formula; space group; system; method; theoretical bandgap [eV]; lab value
Na6Ge2Se7; C2/c; -; hybrid DFT (HSE06); 2.68; -
MgCdSe2; Pna2_1, No. 33; -; hybrid DFT (HSE06); 2.58; -
LaP3O9; C222_1, No. 20; -; hybrid DFT (HSE06); 7.51; -
Cs2SrF4; I4/mmm, No. 139; -; hybrid DFT (HSE06); 7.68; -
RhGe15Te8Se8; P1, No. 1; -; hybrid DFT (HSE06); 0.67; -
In27AsP26; F-43m; -; hybrid DFT (HSE06); 1.39; -
La17YBi6O36; P1, No. 1; -; r2SCANh; 3.74; -
Al2Si2O7; C2/c, No. 15; -; DD-RSH-CAM; 9.69; -
Ge2Te3; P-1, No. 2; -; hybrid DFT (HSE06); 1.73; -
Mg8Ge7CAs12P4; P1, No. 1; -; r2SCANh; 1.75; -
Sc3MoN4; I-43m, No. 217; -; hybrid DFT (HSE06); 1.57; -
Sc; Fm-3m; no spin; DFT (r2SCAN); 0.00; Sc (phase not stated): band gap 0 eV (metallic, no gap)
SrMg2N2; P-3m1; -; hybrid DFT (HSE06); 2.93; -
MgTiAu2; Fm-3m; -; DFT (r2SCAN); 0.00; -
Y6TeO12; R-3, No. 148; -; DD-r2SCANH with spin-orbit coupling; 5.97; -
Cu8SiS6; Pmn21; -; DD-r2SCANH with spin-orbit coupling; 1.77; Cu8SiS6 (phase matching PDF 00-039-1198, Pmn21): band gap 1.84 eV (film, photoluminescence)